We ran DFT-PBEsol on H substituting for O (site 3 of 3) in Na14Mn2O9 (space group P-3) (1 in 9) (remark: doubtful: the moment doesn't fit the electron count, so bands are partly filled on this k-mesh) and found that its calculated max. energy gap near E_F is 0.307 eV and its calculated energy gap between occupied and unoccupied states is 0.000 eV.

We ran DFT-PBEsol on the (110) surface of half-Heusler TaFeSb (space group F-43m) (18.9 Å film) (remark: doubtful) and found that its calculated E_g is 0.00 eV. Experimentally, bulk TaFeSb (F-43m) has a band gap of 0.53 eV (room-temperature FTIR reflectance).

When Au4In4SnSb3 (space group Amm2) is calculated with DFT-PBEsol, the formation energy from the elements is -0.13 eV per atom.

When a (001) film of TiSi (about 10 Å thick, with Pt for the outermost Si) is calculated with DFT-PBE, the electronic DOS in a window of about ±0.2 eV centered on the Fermi energy is 0.907 states/eV per atom, the spin polarisation in the vicinity of the Fermi level is 1.83 % and the maximum site-projected spin moment is 0.311 μB.

We ran vdW-DF on Bi substituting for Sn in t-BaSnF4 (on 1 of 4 sublattice sites) (remark: doubtful: it includes the strain energy of another functional's geometry) and found that its substitutional energy is 2.55 eV.

We ran PET-OMat-S (machine-learned potential) on Hf2TiMoC4 (space group C2/m) and found that its frequency of the lowest Γ-point optical mode (negative values denote imaginary frequencies) is 129.3 cm⁻¹.

We ran PBE+D3(BJ) on NaCl-type LaAs and found that its calculated E_g is 0.00 eV.

We ran DFT-PBE on a neutral Mg-on-Zn antisite (site 1 of 2) in MgCdZn2S4 (space group Pm) (32-atom cell) and found that its average nearest-neighbor outward relaxation at the defect site is 0.073 angstrom and its displacement d_max of the most displaced host atom is 0.081 angstrom.

We ran WC on the cubic BN(110) surface (slab thickness = 9.0 Å) and found that its electron affinity (EA) is 4.56 eV. Experiment gives BN (cubic, F-43m) an electron affinity of -0.3 eV.

We ran DFT (LDA) on the orthorhombic ordered Ge0.5Si0.5O2(010) surface (space group No. 65) (slab thickness = 15.3 Å) and found that its electron affinity (EA) is 5.70 eV.

When a neutral Mo self-interstitial in trigonal ordered MoS1.5Se0.5 (space group No. 164) (36-site supercell) is calculated with PBE+D3(BJ), the displacement d_max of the most displaced host atom is 1.494 angstrom.

We ran DFT-PBEsol on rhombohedral ordered Ga0.4Al0.6As0.2Sb0.8 (space group No. 160) (remark: doubtful: the gap is so narrow that the bands may be inverted) and found that its electron band mass is 0.08 m_e.

We ran DFT-PBE on the orthorhombic ZrTaMo(010) surface (space group No. 65) (slab thickness = 6.9 Å) and found that its average nearest-neighbour interatomic distance is 2.706 angstrom, its film thickness (nucleus to nucleus) is 4.527 angstrom and its smallest interatomic separation is 2.611 angstrom.

When orthorhombic Rb2Al2As2O7 (space group No. 44) is calculated with DFT-PBEsol (remark: doubtful), the hole effective mass (harmonic mean over directions) is 2.305 m_e.

When monoclinic ordered Hf0.5Ti0.5N (space group No. 10) is calculated with DFT-PBE, the electronic DOS in a window of about ±0.4 eV centered on the Fermi energy is 0.418 states/eV per atom.

When the neutral Al vacancy in rhombohedral ordered AlP0.5As0.5 (space group No. 166) (pure-element reservoirs, 52-atom supercell) is calculated with DFT (LDA) (remark: doubtful: it includes the strain energy of another functional's geometry), the formation enthalpy is 1.80 eV.